Simulation summary

r2SCAN predicts that K2SnWO6 [Fm-3m] has a theoretical minimum direct energy gap of 3.385 eV.
PBE gives FeNiSi2O6 [R-3] (+2% biaxial strain in the (0001) plane) a strain perpendicular to the (0001) plane of -1.791 %.
PBEsol predicts that LiI [Fm-3m] (at 3 GPa) (remark: without LO-TO splitting) has a highest optical phonon frequency at Γ of 218 1/cm. When LiI (Fm-3m) is measured, the highest zone-centre phonon is 144 cm⁻¹ (film, far-infrared transmission).
PET-MAD-S 1.6 (machine-learned potential) gives In6As5Sb [Pm] a volume per atom of 29.4 Å3/atom.
PBEsol gives ordered PdIn0.5Al1.5 [Fmm2] (ε_biax = +1% in the (100) plane) a volume per atom of 17.1 Å3/atom.
PBEsol predicts that half-Heusler TiPtGe (ε_biax = -0.5% in the (111) plane) has a unit cell dimension a of 5.908 Å, a ρ_calc of 10.17 g cm⁻³, an average nearest-neighbor distance ⟨dNN⟩ of 2.556 Å, a shortest Pt nearest-neighbour distance of 2.555 Å, a distance from platinum to the furthest atom in its first coordination sphere of 2.567 Å and a strain perpendicular to the (111) plane of 0.398 %. When unstrained TiPtGe (F-43m) is measured, a = 5.935 Å (powder, diffraction).
MS2 predicts that AlN [Fm-3m] has a volume per atom of 8.3 Å3/atom. When AlN (P63mc) is measured, the volume is 10.43 Å³/atom (diffraction).
PET-OMAD-S (machine-learned potential) gives TaSbO5 [Cmmm] (remark: without LO-TO splitting) a highest optical phonon frequency at Γ of 1019 1/cm.
revPBE gives GeCSi6 [Pm] (ε_biax = -3% in the (001) plane) a theoretical band-gap energy of 0.00 eV.
PBE predicts that Ba2TiSnO6 [Pmm2] (ε_biax = -1.2% in the (100) plane) has a strain energy of 3.424 meV per atom and an average in-plane stress (tensile positive) of -3.100 GPa.
mBJ predicts that gamma-HMnO2 [P21/c] (+1.5% shear strain between [100] and [010]) has a largest local spin magnetic moment μ_spin of 3.593 μ_B.
LAK predicts that CrHfCN [P4/mmm] (remark: doubtful: it includes the strain energy of another functional's geometry) has a formation enthalpy of -0.83 eV/atom.
PBE predicts that Tl2CuInCl6 [P-3m1] (remark: doubtful) has a hole effective mass mh* harmonically averaged over directions of 5.680 m_e.
PBE+U predicts that Li3Co4NbO8 [C2/m] has a largest local spin magnetic moment μ_spin of 2.690 μ_B.
PET-MAD-S 1.6+D3(BJ) (machine-learned potential) predicts that trigonal Te [P3121] has a lowest ω_opt(Γ) (< 0 if imaginary) of 85.29 1/cm.
PBE+D3(BJ) gives Mo3NbS8 [P-6m2] a volume per atom of 17.6 Å3/atom.